Calculated properties

HSE06 run on CuBO2 (I-4, no. 82) finished: computed min. direct gap = 3.62 eV
PBEsol run on VMn2 (I4/mmm, no. 139) finished: shear modulus μ = 122 GPa, elastic modulus = 320 GPa
r²SCAN+rVV10 run on GaSi2Sb (Pmm2, no. 25) finished: volume per atom = 24 Å³ per atom
HSE06 run on ScNbN2 (P6_3/mmc, no. 194) finished: computed electronic band gap = 0.4 eV
r²SCAN run on Ag2HfIrO5 (Pmn21) finished: net magnetic moment μ = 0.0 Bohr magnetons per atom
r²SCAN run on LaRuB (Pnma, no. 62) finished: ρ = 7.07 g cm⁻³, cohesion energy = 5.82 eV/atom, density of states at the Fermi level = 0.542 per eV per atom
r²SCAN run on Nb4Si3 (Cmcm, no. 63) finished: volume per atom = 16 Å³ per atom
r²SCAN+rVV10 run on Co2PdBi (P3, no. 143) (remark: the magnetic order is undecided) finished: maximum magnetic moment on an individual atom = 1.96 μ_B, magnetization = 0.62 T, spin polarization ratio at the Fermi energy (absolute value) = 35 %, FM stabilisation energy against the most favourable competing order = 0.0 meV per magnetic atom
r²SCAN run on BiThPaO6 (Imm2) finished: shear modulus μ = 71 GPa, elastic modulus = 189 GPa
r²SCAN run on TeO2F2 (I4_1md, no. 109) finished: volume per atom = 12 Å³ per atom
r²SCAN+U run on Y2Mg2O5 (P-1, no. 2), NM calculation finished: ΔHf = -3.5 eV/atom
r²SCAN run on TiWN2 (P4/mmm) finished: ρ = 10.96 g cm⁻³, energy above the convex hull of competing phases = 321 meV atom⁻¹, density of states at the Fermi level = 0.50 per eV per atom
HSEsol run on beta-NaFeO2-type magnesium tin nitride finished: computed min. direct gap = 2.34 eV, ρ = 5.22 g cm⁻³, energy above the convex hull of competing phases = -92 meV atom⁻¹ [measured: MgSnN2 (alloy, Fm-3m): band gap 2.3 eV]
r²SCAN run on La2FeGe4 (Amm2, no. 38) finished: maximum magnetic moment on an individual atom = 2.45 μ_B, magnetization = 0.00 T, spin polarization ratio at the Fermi energy (absolute value) = 0.00 %, FM stabilisation energy against the most favourable competing order = -42 meV per magnetic atom
r²SCAN+DMFT at 600 K with a fixed double counting run on K3Ba3Fe8Co4As12 (Cmmm, no. 65), double counting: fixed, bands: r2scan, kelvin: 600 finished: proportion of states on the magnetic ions at the poorer edge of the DMFT band gap, defined as 0 if the gap is absent or set by a broad band = 0.00 %
r²SCAN run on MnAl3 (Pm-3m, no. 221) finished: volume per atom = 15 Å³ per atom